DFT results

## ordered Ba0.25Sr0.75LaNSe in P1
DFT-r2SCAN results
average volume per atom: 27.9 Å³ per atom

## Zr2TiIr2In3 (010) in Amm2, 12.9 Å thick
DFT (LDA) results
remark: doubtful: it includes the strain energy of another functional's geometry
surface energy σ: 2.15 J/m²

## BaO in P63/mmc, (10-10) surface, 11.7 Å film
vdW-DF2 results
valence band maximum below the vacuum level: 3.28 eV
measured: BaO (Fm-3m): ionisation energy = 5 eV (photoemission threshold)

## LaRu2P2 in I4/mmm
DFT-PBEsol results
lattice parameter a: 4.013 angstrom
unit cell dimension c: 10.59 angstrom
density: 7.848 g/cm^3
⟨dNN⟩: 2.494 angstrom
minimum nearest-neighbour distance: 2.317 angstrom
measured: a = 4.025, c = 10.662 Å (ThCr2Si2-type tetragonal, powder X-ray diffraction)

## RbMgCrF6 (11-20) in P312, 5.2 Å thick
DFT-HSE06 results
⟨dNN⟩: 1.932 angstrom
slab thickness between the outermost nuclei: 4.610 angstrom
minimum nearest-neighbour distance: 1.802 angstrom

## Sc4Te4Se in C2/m
DFT-PBEsol results
average volume per atom: 25.1 Å³ per atom

## RbLiO (100) in Pnma, 9.7 Å thick
DFT-PBEsol results
surface energy σ: 0.46 J/m²

## ordered CaPd2P0.5As1.5 in P-4m2, neutral interstitial B atom, periodic cell with 40 atoms
DFT-PBEsol results
D(E) averaged from about 0.4 eV below to about 0.4 eV above EF: 0.360 states/eV per atom

## hafnium triselenide in P2_1/m, Ru at the Hf position, substitution level 1/8
vdW-DF3-opt1 results
remark: doubtful: it includes the strain energy of another functional's geometry
substitution energy E_sub: 4.51 eV

## alpha-quartz GeO2 in P3121, Pd substituting for Ge, 1 in 9
WC results
calculated HOMO-LUMO gap: 0.581 eV

## Nb6WPt in I4/mmm
DFT-PBEsol results
min. optical phonon freq. at Γ (imag. as negative): 105.0 1/cm

## Rb2Pt3Se4 in Fmmm
DFT-HSE06 results
calculated largest energy gap near the Fermi level: 2.025 eV
calculated HOMO-LUMO gap: 2.025 eV

## Hg3SeTe2 in I-4m2, (100) surface, 4.5 Å film
DFT-PBEsol results
valence band maximum below the vacuum level: 5.05 eV

## Hf2V3Fe (10-10) in P6_3/mmc, 13.3 Å thick
BEEF-vdW results
vacuum work function: 3.80 eV

## Ti8Sn in I4/mmm
DFT-r2SCAN results
lattice parameter a: 8.948 angstrom
unit cell dimension c: 3.969 angstrom

## Zr6VSb2 in P31m, Pb substituting for Sb, 1 in 6
DFT-r2SCAN results
substitution energy E_sub: 1.25 eV

## Nb3W2Mo (110) in P4mm, 9.0 Å thick
PET-OMAD-S (machine-learned potential) results
surface energy σ: 2.76 J/m²

## Mn4CoAl5 in P4/mmm
r²SCAN+rVV10 results
D(E) averaged from about 0.2 eV below to about 0.2 eV above EF: 0.449 states/eV per atom
near-EF spin polarization: -35.29 %
highest spin magnetic moment among all atomic sites: 2.867 μB

## LuAlSi in Cmcm, neutral Lu-on-Al antisite defect, 36-atom supercell, referenced to the pure elements
DFT-PBEsol results
formation energy E_f: 0.84 eV

## Sc6ZrS8 in Fm-3m, Cl at the S position (6-fold site), substitution level 1/32
SCAN+rVV10 results
remark: doubtful: it includes the strain energy of another functional's geometry
substitution energy E_sub: 1.39 eV

## W2Mo in Cmmm
DFT-r2SCAN results
lattice parameter a: 4.474 angstrom
b lattice parameter: 13.41 angstrom
unit cell dimension c: 3.162 angstrom

## Nb5Ru6Pd in Immm
PET-OMAD-S (machine-learned potential) results
average volume per atom: 15.2 Å³ per atom

## Y6AlTe2 in P-62m, (10-10) surface, 14.2 Å film
DFT-r2SCAN results
⟨dNN⟩: 3.086 angstrom
slab thickness between the outermost nuclei: 12.28 angstrom
minimum nearest-neighbour distance: 2.950 angstrom

## Ti2PtAl3 in Cmmm, neutral vacancy on the Al sublattice (next to 4 Al, 4 Pt and 4 Ti), 36-atom supercell, referenced to the pure elements
DFT-r2SCAN results
formation energy E_f: 2.08 eV

## Ir6Al2B, thin (111)-oriented layer, approximately 9 Å thick, indexed in the unit cell of the ordered structure
DFT-PBEsol results
D(E) averaged from about 0.2 eV below to about 0.2 eV above EF: 0.899 states/eV per atom

## In3SeF7 in P3m1, freestanding sheet, 1-layer slab
r²SCAN+D3(BJ) results
E_f: -2.34 eV atom⁻¹

## Na4TlI5 (010) in Immm, 6.6 Å thick
r²SCAN+SOC results
remark: doubtful: it includes the strain energy of another functional's geometry
surface energy σ: 0.10 J/m²

## NiPtCu6 in P4/mmm
DFT (LDA) results
remark: doubtful: it includes the strain energy of another functional's geometry
ΔH_mix relative to PtCu3 (Pm-3m) and NiCu3 (Pm-3m): 12.12 meV/atom

## TaPd2 in I4/mmm
DFT-HSE06 results
calculated energy band gap: 0.00 eV

## Li2YLuS4 in I-4m2
DFT (LDA) results
average volume per atom: 18.7 Å³ per atom

## Ti2Al (001) in Pnma, 12.6 Å thick
DFT (LDA) results
D(E) averaged from about 0.2 eV below to about 0.2 eV above EF: 0.957 states/eV per atom

## Co3Cu4Al7 in P4/mmm
mBEEF results
remark: doubtful: it includes the strain energy of another functional's geometry
E_f: -0.49 eV atom⁻¹